* Ge₂PbTe₃ in Cm, No. 8: DFT (PBEsol) calculated bandgap 0.53 eV
* CaPtGa in P63/mmc: DFT (r2SCAN) (ρλ)_c 14.73 10⁻¹⁶ Ω m²
* francium iron fluoride FrFeF₆ in R3̄m, No. 166: r2SCAN+rVV10 cell volume per atom 17.2 Å³ per atom
* zirconium carbide Zr₆C₅ in C2/m, No. 12, lattice fixed to that of Ti₆C₅: rev-vdW-DF2 DOS near EF (about ±0.4 eV) 0.257 states/eV per atom
* copper molybdenum bromide Cu₂MoBr₆ in R3̄, No. 148, ε_biax = +2.4% in the (0001) plane, all other strains zero: r2SCAN+D3(BJ) (remark: without LO-TO splitting) highest-frequency Γ mode without LO–TO splitting 218 cm⁻¹
* Zr-Ti-Fe compound ZrTiFe₄ in F4̄3m, No. 216: r2SCAN+rVV10 (remark: doubtful) calculated bandgap 0.00 eV
* magnesium vanadium sulfide MgV₂S₄ in C2/m, No. 12, lattice fixed to that of MgV₂Se₄: DFT (r2SCAN) net spin moment 0.57 μB/atom
* Mo-Cu compound MoCu₃ in P4/mmm, No. 123: hybrid DFT (HSE06) DOS near EF (about ±0.2 eV) 0.349 states/eV per atom, mean Fermi speed 6.466 10⁵ m/s
* Cd2STe in Pmn21, at 2 GPa: SCAN+rVV10 cell volume per atom 28.3 Å³ per atom
* Cs4ClBr3 in Pm-3m: DFT (PBEsol) calculated bandgap 4.43 eV
* tantalum tungsten titanium carbide Ta₂WTiC₄ in Cmmm, No. 65: DFT (r2SCAN) formation enthalpy -0.65 eV/atom
* calcium gold antimonide Ca₂AuSb in Fm3̄m, No. 225: MS0 cell volume per atom 26.4 Å³ per atom
* Pt-Pd compound Pt₄Pd in R3̄m, No. 166: DFT (PBEsol) DOS near EF (about ±0.2 eV) 1.813 states/eV per atom, modulus of rigidity (Hill average) 68.44 GPa, Young's modulus (Voigt–Reuss–Hill average) 189.4 GPa, elastic stiffness c11 386.4 GPa, elastic stiffness c12 224.6 GPa, elastic stiffness c13 211.3 GPa
* B19 PtTi: EAM (force field) lowest q = 0 optical phonon frequency ν_opt (minus sign if imaginary) 57.39 cm⁻¹
* BiCuGeTe in R3m, No. 160: SevenNet-0 (machine-learned potential) lowest q = 0 optical phonon frequency ν_opt (minus sign if imaginary) 34.21 cm⁻¹
* Cr-Pd-Zn compound CrPd₂Zn in Fmmm, No. 69: DFT (r2SCAN) net spin moment 0.00 μB/atom
* molybdenum nitride Mo₂N in R3̄m, No. 166, P = 8 GPa: r2SCAN+SOC cell volume per atom 11.7 Å³ per atom [measured: Mo2N (I41/amd) at ambient pressure: volume = 11.76 Å³/atom (diffraction)]
* Cu₂Ga₂SSe₃ in C2, No. 5, P = 2 GPa: hybrid DFT (HSE06) longest S–neighbour distance in the first coordination sphere 2.300 Å, volume strain εV -2.702 %
* BNbO4 in I-4: HSEsol lowest q = 0 optical phonon frequency ν_opt (minus sign if imaginary) 40.53 cm⁻¹
* MgCdZn2Te4 in I-42m: r2SCAN+D3(BJ) orientationally averaged electronic relative permittivity εr,∞ 6.918, orientationally averaged refractive index in the long-wavelength limit 2.630
* MgHf2Au3 in P4/mmm: N12 DOS near EF (about ±0.2 eV) 0.773 states/eV per atom
* lithium vanadium fluoride LiVF₆ in C2/m, No. 12, uniaxially strained by +2.4% along [001], zero transverse strain: DFT (PBEsol) (remark: without LO-TO splitting) highest-frequency Γ mode without LO–TO splitting 672 cm⁻¹
* GdCuO2 in P63/mmc: DFT (r2SCAN) modulus of rigidity (Hill average) 32.14 GPa, Young's modulus (Voigt–Reuss–Hill average) 88.72 GPa, elastic stiffness c11 181.6 GPa, elastic stiffness c12 69.91 GPa, elastic stiffness c13 91.99 GPa, elastic stiffness c33 264.6 GPa
* calcium gold phosphide Ca₂AuP in R3m, No. 160: optB88-vdW calculated Eg (direct) 0.546 eV